Benchmark for SrH4N2 (I41/amd)

### Lattice constant a
| source | value | notes |
|---|---|---|
| HSE06 hybrid DFT | 5.477 Å | calculated |
| expt. | 5.451 Å | diffraction |

### Density
| source | value | notes |
|---|---|---|
| r2SCAN meta-GGA | 2.41 g/cm³ | calculated |
| HSE06 hybrid DFT | 2.384 g/cm³ | calculated |
| expt. | 2.45 g/cm³ | anatase type, pycnometry |

### Formation energy
| source | value | notes |
|---|---|---|
| r2SCAN meta-GGA | -0.644 eV/atom | calculated |
| PET-MAD-S 1.6 (machine-learned potential) | -0.632 eV/atom | calculated |
| HSE06 hybrid DFT | -0.626 eV/atom | calculated |
| optPBE-vdW | -0.61 eV/atom | calculated |
| SevenNet-0 (machine-learned potential) | -0.645 eV/atom | calculated |
| DFT (PBEsol) | -0.648 eV/atom | calculated |
| expt. | -83.2 kcal/mol, or -0.515 eV/atom | formation enthalpy, 298 K |